Calculated properties

formula, space group, case, method, average volume per atom [Å3/atom], observed
MgSeO4, I-4, -, MACE-MPA-0+D3(BJ) (machine-learned potential), 18.0, -
CdZn3S3Te, P3m1, uniaxial strain ε = +0.75% along [1-100], r2SCAN, 23.3, -
RhNiCu, P4mm, -, r2SCAN, 12.1, -
AlInWO6, P312, -, PET-OMat-S (machine-learned potential), 11.0, -
SrYNO, P4/mmm, -, TM, 15.9, -
Cs2NaAsBr5Cl, I4mm, -, r2SCAN, 33.5, -
RbNaZnF6, P312, -, PBEsol, 17.5, -
ZrTa2Nb3, P4/mmm, -, revTPSS, 18.4, -
LT-TiPtGe, -, (001) in-plane biaxial strain of +1.6%, r2SCAN, 17.8, -
Cu2ZnCl4, I-42m, -, r2SCAN, 21.6, -
NaCuSe, Cmcm, at 4 GPa, PBEsol, 18.8, NaCuSe (P4/nmm) at ambient pressure: volume 19.11 Å³/atom (diffraction)
V5Mo, P-3m1, (0001) in-plane biaxial strain of -1.2%, PBEsol, 13.2, -
Ag2Cu3Al2, C2/m, -, r2SCAN, 14.0, -
PtNiCu2, Pmm2, -, PBEsol, 12.1, -
NaCuO, I4/mmm, -, PET-OMAD-S (machine-learned potential), 15.0, volume 15.27 Å³/atom (diffraction)
Ta5Si, R-3m, -, vdW-DF2, 18.7, -